Calculated properties

When NbTa3C4 (No. 166) is calculated with PET-MAD-S 1.6 (machine-learned potential), the lowest optical phonon at the zone centre (negative if imaginary) is 75.23 cm⁻¹.
We ran r²SCAN0 on SnVO4 (No. 30) and found that its net magnetic moment is 0.2 μB per atom.
When VNbCN (R3m) is calculated with GGA-PBE, the density of states within about 0.2 eV of the Fermi level is 0.435 states/eV per atom and the mean Fermi velocity is 4.470 10⁵ m/s.
When Sr6Li2SbAsO12 (No. 148) (-1.6% isotropic strain within the (11-20) plane) is calculated with r²SCAN (remark: doubtful), the hole mass (harmonic mean over directions) is 2.010 m_e.
When ZrSSe (No. 12) is calculated with optB88-vdW (remark: without LO-TO splitting), the highest zone-center phonon frequency is 306 cm⁻¹.
When NiAgCu4Al2 (R3m) (+0.8% uniaxial strain along [11-20]) is calculated with GGA-PBE, the volume is 13 Å³ per atom.
We ran GGA-PBEsol on Pb2SbNbO6 (No. 38) (+2.4% (001) biaxial strain, out-of-plane dimension fixed) and found that its theoretical smallest direct gap is 1.028 eV.
When Hf2ScAlO7 (No. 5) is calculated with MACE-MPA-0+D3(BJ) (machine-learned potential), the bulk modulus is 149 GPa.
We ran PBE+D3(BJ) on Zn2NCl (No. 156) (+1% isotropic strain within the (0001) plane) (remark: doubtful: the gap is so narrow that the bands may be crossed or inverted) and found that its theoretical band gap is 0.0 eV. In the lab, unstrained Zn2NCl (Pna21) shows a band gap of 3.21 eV.
When WC-type NbN is calculated with PET-OMat-S (machine-learned potential) (remark: without LO-TO splitting), the highest zone-center phonon frequency is 531 cm⁻¹.
When AlInMgO4 (No. 160) (at 4.5 GPa) is calculated with GGA-PBEsol, the mean electron effective mass is 0.31 electron masses.
We ran WC on Cd2CaAs2 (No. 164) (+3% isotropic strain within the (0001) plane) (remark: without LO-TO splitting) and found that its highest zone-center phonon frequency is 183 cm⁻¹.
When Al5As2Sb3 (No. 119) (+1.5% isotropic strain within the (001) plane) is calculated with GGA-PBEsol, the lattice constant a is 4.292 Å, the lattice constant c is 29.34 Å, the density is 3.994 g/cm³, the mean distance to the nearest neighbour is 2.576 Å, the shortest distance from Sb to its first shell of neighbours is 2.651 Å and the longest distance from Sb to its first shell of neighbours is 2.654 Å.
When Sn2S3Se (P3m1) (+2.25% shear strain between [11-20] and [1-100]) is calculated with GW (G₀W₀@PBE), the theoretical band gap is 1.0 eV.
We ran GW (G₀W₀@PBE) on RuSi (F-43m) and found that its theoretical band gap is 0.3 eV. Experimentally, RuSi (P213) has a band gap of 0.31 eV (activated resistivity).
When MgSiCSe (No. 160) is calculated with LDA (remark: doubtful: the gap is so narrow that the bands may be inverted), the hole mass (harmonic mean over directions) is 0.452 m_e.
We ran GGA-PBEsol on beta1-ZnPd (-2% [100] uniaxial strain) and found that its density of states within about 0.2 eV of the Fermi level is 0.209 states/eV per atom, its mean Fermi velocity is 11.15 10⁵ m/s, its energy relative to the unstrained cell is 3.061 meV/atom and its uniaxial stress, positive in tension is -3.431 GPa.
When FeSbO4 (No. 22) is calculated with HSE06, the net magnetic moment is 0.0 μB per atom.
We ran MACE-MPA-0 (machine-learned potential) on In3PAs2 (No. 119) and found that its volume is 29 Å³ per atom.
When Al2PAs (Pmm2) is calculated with LDA (remark: doubtful: it includes the strain energy of another functional's geometry), the energy relative to the P-4m2 order with 22% unlike pairs is 0.278 meV/atom.
We ran GGA-PBE on NiRuSi2 (No. 4) and found that its formation energy is -0.6 eV per atom.
We ran GGA-PBEsol on LiRhAl2 (Fm-3m) (-1% biaxial strain in the (001) plane) and found that its volume is 13 Å³ per atom. As measured, unstrained LiRhAl2 (Fm-3m) has a volume of 13.35 Å³/atom (diffraction).
We ran rev-vdW-DF2 on AlB2N3 (No. 156) (remark: doubtful: the cell's symmetry or starting geometry may have kept it from a lower structure) and found that its density of states within about 0.4 eV of the Fermi level is 0.197 states/eV per atom.
When SnPbCs2I6 (No. 83) (at 6 GPa) is calculated with LDA, the change in volume is -17.00 %.